Computed values

At the PBE+rVV10L level, a free-standing 2D crystal of ReMoS₄ (in-plane uniaxial ε = +1.6%, ⊥ shortest lattice translation) shows a density of states within about 0.2 eV of the Fermi level of 0.488 states/eV per atom.
At the AM05 level, Li2HfWO6 [P4/m] (remark: doubtful) shows a mean electron effective mass of 0.65 m_e.
At the PET-OMAD-S (machine-learned potential) level, CdZnO2 [Pmn21] shows a volume of 14 Å³/atom.
At the rev-vdW-DF2 level, Sn₆S [P3̄1c, No. 163] ((0001)-plane biaxial strain: -0.5%) shows a theoretical band gap of 0.0 eV.
At the LDA level, WMoSeSTe₂ [P3m1, No. 156] shows a theoretical band gap of 0.2 eV.
According to PBEsol, Cd2SeTe [R-3m] (-2.4% biaxial strain in the (0001) plane) has a lattice constant a of 3.992 Å, a lattice constant c of 20.96 Å, a density of 7.431 g/cm³, a mean distance to the nearest neighbour of 2.855 Å, a shortest distance from Te to its first shell of neighbours of 2.971 Å and a longest distance from Te to its first shell of neighbours of 2.971 Å.
At the PBEsol level, Pt₂Ru₂GeSi₃ [Pm, No. 6] ((001)-plane biaxial strain: +3%) (remark: doubtful) shows a density of states within about 0.2 eV of the Fermi level of 0.196 states/eV per atom.
At the PBE+D3(BJ) level, TaHfS₃Te [P3m1, No. 156] (at 0.5 GPa) shows a density of states within about 0.2 eV of the Fermi level of 0.490 states/eV per atom.
At the PBE level, AuCuSn₂ [P3̄m1, No. 164] shows a lowest optical phonon at the zone centre (negative if imaginary) of 76.13 cm⁻¹.
According to PBEsol, Ce4MnFe3Si4 [P-4m2] has a formation energy of -0.6 eV/atom.
Experimentally, Ba2MgB6O12 (R-3) has a volume of 11.57 Å³/atom (293 K, diffraction). At the MACE-MPA-0 (machine-learned potential) level, Ba2MgB6O12 [R-3] shows a volume of 12 Å³/atom.
Experiment gives unstrained Si3N4 (amorphous) a band gap of 5.0 eV (298 K). At the GFN1-xTB (tight binding) level, willemite-II Si3N4 [I-43d] (-1.5% biaxial strain in the (111) plane) shows a theoretical band gap of 4.6 eV.
At the PET-OMat-S (machine-learned potential) level, Fe₄Co₃Ni [Im3̄m, No. 229] shows a volume of 11 Å³/atom.
At the LDA level, VCo₂Ge [Fm3̄m, No. 225] (at 8 GPa) shows a net magnetic moment of 0.5 μB/atom.
According to PET-OMat-S (machine-learned potential), TaNbN₂ [P6̄m2, No. 187] has a volume of 11 Å³/atom.
According to LAK, In3AlSb4 [Pm] (remark: doubtful: the gap is so narrow that the bands may be inverted) has a mean electron effective mass of 0.02 m_e.